Crystal	Symmetry	Case	Theory	Remark	Result	measured
MgNi2O4	I41/a	-	PBE	-	largest spin moment on one atom 0.743 μB	-
MnNiO2(110) slab	P4/mmm	4.4 Å film	PBE	not the ground state	largest spin moment on one atom 4.197 μB	-
CrI2	Cmc21	sheet, 4 layers	PBE+D3(BJ)	-	largest spin moment on one atom 3.440 μB	-
GeSSe	-	neutral point defect V_Se in a sheet, under -1% of biaxial strain in its plane, 36-atom cell	HSE06	-	largest spin moment on one atom 0.000 μB	-
willemite-II silicon nitride	-	point defect Al_Si, 16.7% Al	mBJ	-	largest spin moment on one atom 0.132 μB	-
orthorhombic yttrium nickelate	-	neutral point defect V_O (5-fold site), 40-atom cell	PBE	-	largest spin moment on one atom 0.999 μB	-
CaCoSi2O6	C2/c	-	PBEsol+U	-	largest spin moment on one atom 2.687 μB	ordered moment = 3.3 μB (for Co, give or take 0.15, by neutron diffraction, on a powder)
MnFeTa2O8	Cm	-	PBEsol	-	largest spin moment on one atom 3.855 μB; energy of mixing from FeTaO4 and MnTaO4 in the C2/m structure -8.855 meV/atom	-
Na2HgO2	-	thin film exposing the (110) face, about 7 Å thick, with Cu for the outermost Hg	PBE+D3(BJ)	-	largest spin moment on one atom 0.341 μB	-
cubic perovskite strontium chromite	Pm-3m	-	r2SCAN	-	largest spin moment on one atom 1.660 μB	SrCrO3 (tetragonal perovskite, P4/mmm): ordered moment = 0.8 μB (for Cr, minority tetragonal phase)
Al2GeSiO7	Cm	F substituting for O (site 5 of 5), 14.3% F	r2SCAN	doubtful: differences from other cells or methods may come from unequal k-meshes, smearings or other settings	largest spin moment on one atom 0.118 μB	-
MnBi2Te4	R-3m	-	HSE06	-	largest spin moment on one atom 4.447 μB	ordered moment = 4.04 μB (for Mn, 10 K, neutron powder diffraction)
spinel nickel germanate	-	-	r2SCAN	doubtful	largest spin moment on one atom 1.653 μB	ordered moment = 2.2 μB (spinel, for Ni, neutron diffraction)
dichromium triselenide (Cr2Se3)	R-3	-	r2SCAN	-	largest spin moment on one atom 2.926 μB	ordered moment = 2.6 μB (for Cr, 6.5 K, quoted from the magnetic structure study of Adachi et al.)
ordered AlAs0.5Sb0.5	R3m	neutral point defect V_Al (next to 1 As and 3 Sb), 28-atom cell	rSCAN	-	largest spin moment on one atom 0.105 μB	-
Mg3Mn2O5	C2/m	-	PBE	not the ground state	largest spin moment on one atom 4.822 μB	-
Cu2Sb-type MnAlGe	P4/nmm	(001) surface, 5.8 Å film	LDA	-	largest spin moment on one atom 2.002 μB	-
chromium silicon telluride (CrSiTe3)	R-3	two-dimensional structure, 1 layer	LDA	-	largest spin moment on one atom 3.502 μB	-
ordered In0.5Al0.5Sb	P3m1	neutral point defect In_Sb (next to 1 Al and 3 In), 36-atom cell	r2SCAN0	-	largest spin moment on one atom 0.253 μB	-
RuFeCl6	R3	two-dimensional structure, 1 layer	PBE	-	largest spin moment on one atom 3.811 μB	-
LMP (LiMnPO4)	I-4	(100) facet, 7.2 Å film	LDA	-	largest spin moment on one atom 4.560 μB	-
magnesium chromite (MgCr2O4)	I41/amd	-	revTPSS	-	largest spin moment on one atom 2.760 μB	ordered moment = 2.08 μB (for Cr, neutron diffraction)
vanadium dioxide(B)	-	(100) facet, 5.7 Å film	r2SCAN	-	largest spin moment on one atom 0.778 μB	-
iron(III) antimonate (FeSbO4)	Cmmm	-	r2SCAN+rVV10	-	largest spin moment on one atom 3.940 μB	-
PbSi2N4	I-42d	Al substituting for Pb, 1 in 4	PBEsol	-	largest spin moment on one atom 0.030 μB	-
NiSnBr6	R3	sheet, 1 layer	rev-vdW-DF2	-	largest spin moment on one atom 1.339 μB	-
ordered MgS0.8Se0.2	I-4m2	point defect P_S (site 2 of 2), 12.5% P	r2SCAN	-	largest spin moment on one atom 0.322 μB	-
β-lead monoxide	Pbcm	point defect Ga_Pb, 1 in 16	rVV10	doubtful: the result may have an error that comes from the set-up or the analysis	largest spin moment on one atom 0.088 μB	-
GdAgS2	R3m	(11-20) surface, 4.4 Å film	PBE	-	largest spin moment on one atom 6.765 μB	-
NiTiO2Br2	Pmm2	two-dimensional structure, 1 layer	rev-vdW-DF2	-	largest spin moment on one atom 1.421 μB	-
MgCuO3	R-3	(0001) surface, 9.1 Å film	r2SCAN+D3(BJ)	-	largest spin moment on one atom 0.903 μB	-
chromium difluoride (CrF2)	P21/c	(001) facet, 11.8 Å film	r2SCAN	-	largest spin moment on one atom 3.841 μB	-